{"formula": "KTlI2", "sg": "R-3m, No. 166", "case": "under 2 GPa", "xc": "hybrid DFT (HSE06)", "calculated Eg [eV]": 3.68}
{"formula": "VO2", "sg": "Pnma, No. 62", "expt.": "VO2 (P21/c): volume = 9.84 Å³/atom (diffraction)", "xc": "revTPSS", "mean atomic volume [Å³ per atom]": 16.2}
{"formula": "Cd2Hg2SeTe3", "sg": "Cm, No. 8", "xc": "PET-OMat-S (machine-learned potential)", "enthalpy of formation [eV/atom]": -0.32}
{"formula": "Li3LuAs2", "sg": "P-3m1", "xc": "MGGAC", "electron effective mass m* [mₑ]": 0.35}